α-PbO2-type GeO₂, under +1.5% shear between [010] and [100] | HSE06 hybrid DFT | calculated band gap 4.02 eV [experimental value: unstrained GeO2 (rutile, P42/mnm): optical gap 5.35 eV (direct-allowed transition)]
cubic NbPbO₃ (Pm-3m, No. 221), in the BaNbO₃ lattice | HSE06 hybrid DFT | calculated band gap 0.00 eV
trigonal ZnCd₅S₄Te₂ (P3m1, No. 156) | HSE06 hybrid DFT | calculated band gap 0.68 eV
orthorhombic Al₂InN₃ (Imm2, No. 44) | HSEsol | calculated band gap 2.88 eV
trigonal ordered Sc₀.₂₅In₀.₂₅Ga₀.₅N (P3m1, No. 156), P = 3 GPa | CAM-B3LYP | calculated band gap 5.27 eV
trigonal HfBaAs₂O₈ (P-3, No. 147) | B3LYP | calculated band gap 6.27 eV
α-PbO₂ (Pbcn, No. 60), +1% strain applied along the [100] axis | HSE12+SOC | calculated band gap 0.83 eV [experimental value: unstrained PbO2 (β, P42/mnm): optical gap 1.7 eV]
ZnTa2O6 (C2/m) | RS-DDH | calculated band gap 6.20 eV [experimental value: ZnTa2O6 (Pbcn): band gap 4.36 eV]
KHI2 (I4/mcm), -1.5% biaxial strain in the (001) plane | r2SCAN meta-GGA | calculated band gap 4.16 eV
SrMgZnGa2 (I-4m2), at 3 GPa | HISS | calculated band gap 0.00 eV
orthorhombic ZrCo₂Si₂ (Fmmm, No. 69) | HSE06 hybrid DFT | calculated band gap 0.00 eV
TlInSeCl6 (I-4) | HSE06 hybrid DFT | calculated band gap 2.92 eV
rhombohedral ScLaO₃ (R-3, No. 148) | HISS | calculated band gap 6.32 eV [experimental value: ScLaO3 (Pnma): band gap 6.0 eV (onset of optical conductivity)]
tetragonal SnZnAu₂Te₄ (I-4, No. 82), in the Au₂ZnGeTe₄ lattice | r2SCAN+D3(BJ) | calculated band gap 0.00 eV
orthorhombic Ca₂AsF (Pmmn, No. 59), in the Ca₂PF lattice | DD-PBE0 | calculated band gap 1.87 eV
MnP-type ZrTe (Pnma, No. 62) | HISS | calculated band gap 0.00 eV
rock-salt MgSe (Fm-3m, No. 225), -2.25% strain applied along the [111] axis | PBE0-1/3 | calculated band gap 3.75 eV [experimental value: unstrained MgSe (zinc blende, F-43m): band gap 4.05 eV (300 K)]
Ni2In-type SrF₂ | r2SCANh | calculated band gap 8.04 eV
rhombohedral Sn₃TiS₅Se₃ (R3m, No. 160), in the ZrSn₃S₅Se₃ lattice | DFT (PBEsol) (remark: doubtful: the gap is so narrow that the bands may be crossed or inverted) | calculated band gap 0.07 eV
monoclinic Ga₂AsN (Cm, No. 8) | r2SCAN+rVV10 | calculated band gap 0.84 eV
rhombohedral TeO₃ (R-3c, No. 167), -1.5% strain applied along the [0001] axis | RS-DDH | calculated band gap 3.36 eV [experimental value: unstrained TeO3 (VF3-type rhombohedral (phase I, beta-TeO3), R-3c): band gap 3.25 eV (powder)]
orthorhombic Bi₂CsF₇ (Cmmm, No. 65), +0.75% strain applied along the [001] axis | WC | calculated band gap 3.54 eV
Ag2AlInO4 (C2/m) | r2SCAN meta-GGA | calculated band gap 1.31 eV
monoclinic Al₂In₂N₃As (Cm, No. 8) | HSE06 hybrid DFT | calculated band gap 0.00 eV
trigonal TlRbS (P3m1, No. 156) | DFT (PBEsol) | calculated band gap 1.48 eV
monoclinic ordered MgBiAs₀.₅P₀.₅ (C2, No. 5) | HSE06 hybrid DFT | calculated band gap 0.76 eV
Ag2PdF3Br (Amm2) | OFR2 | calculated band gap 0.54 eV
TiTaCr4 (F-43m), -1% biaxial strain in the (110) plane | HSE06 hybrid DFT | calculated band gap 0.00 eV
hexagonal Zn₆ZrSc (P-6m2, No. 187) | r2SCAN+D3(BJ)-ATM | calculated band gap 0.00 eV
trigonal ScYCs₂S₄ (P-3m1, No. 164) | DFT-LDA | calculated band gap 1.74 eV
tetragonal Ag₂KPSe₄ (I-42m, No. 121), in the KAg₂PS₄ lattice | r2SCAN meta-GGA | calculated band gap 1.03 eV
In3B4P4As3 (R3m) | HSE12s | calculated band gap 0.00 eV